[GFN1-xTB (tight binding)] ordered Sn0.5Ge0.25Si0.25 (P-4m2): volume = 28 Å³/atom
[PBEsol] HfMoCN (R3m): volume = 11 Å³/atom
[MACE-MPA-0 (machine-learned potential)] LuYAl2O6 (Imm2): volume = 10 Å³/atom
[PBEsol] Ge7SSe3Te3 (Cm): volume = 23 Å³/atom
[PBEsol] Cs2Ni3P2I2 (Fmm2), at 0.5 GPa: volume = 27 Å³/atom
[PET-OMat-S (machine-learned potential)] Ag2PdP2O7 (C2/c), under biaxial strain of -1% in the (010) plane: volume = 14 Å³/atom [observed: unstrained Ag2PdP2O7 (C2/c): volume 13.71 Å³/atom (293 K, diffraction)]
[r2SCAN] MoAg (Pm-3m): volume = 16 Å³/atom
[Tersoff (force field)] ordered Si0.5Ge0.5 (R-3m), -1% uniaxial deformation along [11-20]: volume = 21 Å³/atom